Calculated properties

We ran GGA-PBEsol on In2GaAlAs4 in #25 (-2.4% biaxial strain in (100), no Poisson relaxation) and found that its calculated Eg is 0.45 eV.
When Sn2GeC in #24 (+3.6% biaxial strain in (001), no Poisson relaxation) is calculated with PBE+D3, the calculated Eg is 0.00 eV.
When tetragonal BaTiO3 in P4mm (+1% uniaxial strain along [001]) is calculated with WC, the calculated Eg is 1.79 eV. Measurements on unstrained BaTiO3 (tetragonal, P4mm) find a band gap of 3.26 eV (298 K).
We ran DFT-LDA on GeSc3SbS7 in #156 and found that its calculated Eg is 1.15 eV.
When AgMo3 in R-3m is calculated with GGA-PBE, the calculated Eg is 0.00 eV.
When Na2TaNbO6 in #123 is calculated with HSE06@PBE, the calculated Eg is 3.59 eV.
When PdAu2Sn in #156 (under an applied pressure of 8 GPa) is calculated with r²SCAN, the calculated Eg is 0.00 eV.
When InN is calculated with HSE, the calculated Eg is 0.73 eV. In experiments on InN (P63mc), the band gap is 0.69 eV (wurtzite, 0 K).
We ran GGA-PBE on Au2GaAlS4 in I-4 (at 3 GPa) and found that its calculated Eg is 0.43 eV.
We ran GGA-PBE on La3ScO6 in Cm and found that its calculated Eg is 3.08 eV.
When MgCdTe2 in P-4m2 (-1.6% uniaxial strain along [001]) is calculated with HSE06@PBE, the calculated Eg is 2.08 eV.
We ran GW (G₀W₀@PBE) on CsCl-type CsI and found that its calculated Eg is 5.51 eV. When it is measured, the band gap is 6.2 eV.
We ran GFN1-xTB (tight binding) on a freestanding sheet of PtSe2 (uniaxially strained in-plane by +1%, normal to a shortest lattice vector) and found that its calculated Eg is 0.97 eV.
We ran PBE0 on Mg2SnO4 in #164 and found that its calculated Eg is 4.39 eV.
When ZnSnO3 in #155 (R32 starting configuration) is calculated with HSE06@PBE, the calculated Eg is 3.00 eV. As measured, ZnSnO3 (R-3) has an optical gap of 3.7 eV (at an unstated temperature, by optical absorption).
When alpha-BeSO4 (-2% axial strain in the [110] direction) is calculated with HSE06+D3(BJ), the calculated Eg is 9.07 eV.
When YLuH6O6 in #174 is calculated with HSE, the calculated Eg is 5.64 eV.
We ran rVV10 on Ge2Sc2Te5 in #164 and found that its calculated Eg is 0.72 eV.
We ran HSE06@PBE on InAlO3 in #74 and found that its calculated Eg is 3.18 eV.
We ran WC on GaAl2Sb3 in #156 (+2.4% biaxial strain in (10-10), no Poisson relaxation) and found that its calculated Eg is 0.18 eV.
We ran GGA-PBE on Cu3Te2 in #99 (+4.5% biaxial strain in (001), no Poisson relaxation) and found that its calculated Eg is 0.00 eV.
We ran GGA-PBEsol on SnGe in Imm2 (+2% uniaxial strain along [010], other dimensions held) and found that its calculated Eg is 0.00 eV.
When SnF2Br2 in #65 (+2.4% biaxial strain in (010), no Poisson relaxation) is calculated with r2SCAN+D3(BJ), the calculated Eg is 1.88 eV.
We ran AM05 on 4H-SiC in P63mc (at 12 GPa, started as P63mc (form 1)) and found that its calculated Eg is 2.11 eV. As measured, SiC (4H, P63mc) at ambient pressure has a band gap of 3.26 eV (300 K).